Calculated properties

We ran DFT-PBEsol on KBiSn2O6 in P4/mmm (remark: doubtful) and found that its ⟨dNN⟩ is 2.176 Å, its lattice constant c is 8.090 Å and its average nearest-neighbor distance at the 6-coordinate Sn site is 2.036 Å.
When NbMoN2 in P3m1 is calculated with SevenNet-l3i5 (machine-learned potential) (remark: without LO-TO splitting), the maximum zone-center phonon frequency (no LO-TO splitting) is 730 1/cm.
We ran DFT-r2SCAN on ordered MgZr0.5Ti0.5O3 in I4mm and found that its me* is 0.53 m₀.
We ran PET-OMAD-S (machine-learned potential) on Pb2Cd2SnSe5 in R3m and found that its second-order elastic constant C44 is 32.41 GPa, its Poisson's ratio (Hill) is 0.320, its polycrystalline longitudinal sound velocity is 3.347 km/s, its transverse acoustic velocity vT in polycrystalline form is 1.720 km/s and its ΘD (elastic) is 195.1 K.
We ran WC on Mo3Ag in P2/m and found that its D(E) averaged from about 0.2 eV below to about 0.2 eV above EF is 0.811 states/eV per atom and its average Fermi velocity is 3.790 10⁵ m/s.
We ran MACE-MPA-0 (machine-learned potential) on ordered Ta0.5Nb0.5O2 in P-421m and found that its formation energy is -2.7 eV atom⁻¹.
When ordered NiIn0.5Al0.5 in P4/mmm is calculated with MACE-MPA-0 (machine-learned potential), the formation energy is -0.3 eV atom⁻¹.
We ran rSCAN on HfTaN2 in P-6m2 (under 4 GPa pressure) and found that its D(E) averaged from about 0.2 eV below to about 0.2 eV above EF is 0.310 states/eV per atom and its average Fermi velocity is 5.045 10⁵ m/s.
We ran HSE03 on ZrSn3S3Se5 in P3m1 and found that its calculated lowest direct bandgap is 1.374 eV.
We ran DFT-PBE on a nanosheet of SbVTe4 (ΔL/L0 = +3% along the in-plane direction orthogonal to a shortest lattice vector, other dimensions clamped) and found that its D(E) averaged from about 0.2 eV below to about 0.2 eV above EF is 0.505 states/eV per atom, its spin polarization P close to the Fermi level is 29.21 %, its largest local magnetic moment (spin contribution) is 1.300 μ_B and its uniaxial membrane stress (negative in compression) is 1.487 N/m.
We ran DFT (LDA) on ordered Ga0.75Al0.25N in P-4m2 and found that its volume per atom is 11 Å³/atom.
When rhombohedral antimony (-1.5% (0001) biaxial strain) is calculated with revPBE+D3(BJ), the average Fermi velocity is 6.293 10⁵ m/s, the strain-induced change in total energy is 3.812 meV atom⁻¹ and the ⟨σ∥⟩ (tension positive) is -1.070 GPa.
We ran rev-vdW-DF2 on ordered MnSe0.5Te0.5 in P-6m2 (+0.8% (0001) biaxial strain) and found that its largest local magnetic moment (spin contribution) is 3.956 μ_B.
We ran DFT-PBEsol on neodymium oxide in P-3m1 and found that its volume per atom is 14 Å³/atom. Experiment gives Nd2O3 (P321) a volume of 15.35 Å³/atom (diffraction).
We ran DFT-PBEsol on Mn5O8 in C2/m (+1% (001) biaxial strain) (remark: doubtful: this method may have relaxed the cell to another structure than the given one) and found that its volume per atom is 10 Å³/atom. In the lab, unstrained Mn5O8 (C2/m) shows a volume of 10.42 Å³/atom (diffraction).
When scandium oxide in C2/m is calculated with DFT-r2SCAN, the volume per atom is 12 Å³/atom. Experiment gives Sc2O3 (Ia-3) a volume of 11.92 Å³/atom (diffraction).
We ran DFT-PBEsol on BaPbTi2O6 in I4mm and found that its formation energy is -2.8 eV atom⁻¹.
We ran DFT-PBEsol on lithium arsenide in P63/mmc and found that its volume per atom is 16 Å³/atom. As measured, it has a volume of 16.27 Å³/atom (diffraction).
When CuMnO2 in C2/m (+3.6% shear strain between [001] and [010]) is calculated with DFT-PBE (remark: not the ground state), the net magnetic moment μ is 1.0 μB/atom.
We ran MS2 on ordered Ga0.75Al0.25P in Cm (+1.5% (001) biaxial strain) and found that its directionally averaged hole effective mass (harmonic mean) is 0.300 m₀.
We ran PET-OMat-S (machine-learned potential) on Ca2ScTaO6 in I4/m (remark: without LO-TO splitting) and found that its maximum zone-center phonon frequency (no LO-TO splitting) is 830 1/cm.
We ran DFT-PBEsol on ordered CdS0.5Se0.5 in R-3m and found that its formation energy is -0.5 eV atom⁻¹.
When HgBrI in P-4m2 is calculated with SevenNet-l3i5+D3(BJ) (machine-learned potential), the volume per atom is 37 Å³/atom.
When Cr2AlAs in P21 (-3% biaxial strain in the (100) plane) is calculated with DFT-PBEsol, the lattice parameter a is 4.758 Å, the b-axis length is 4.573 Å, the lattice constant c is 4.608 Å, the theoretical density is 6.824 g/cm3, the ⟨dNN⟩ is 2.339 Å and the shortest Al–neighbor distance in the first coordination shell is 2.418 Å.